Compound	Space group	Functional	Mean atomic volume [Å^3/atom]	observed
K2Ga2Te3	R32, no. 155	r²SCANh	34.5	-
Y2NiS5	P21/m	r²SCAN+rVV10	19.2	-
SrCl2 (strontium chloride)	P42/mnm, no. 136	r2SCAN meta-GGA	33.6	SrCl2 (Fm-3m): volume = 28.30 Å³/atom (diffraction)
CoSnGe	P4/nmm, no. 129	r2SCAN meta-GGA	17.0	-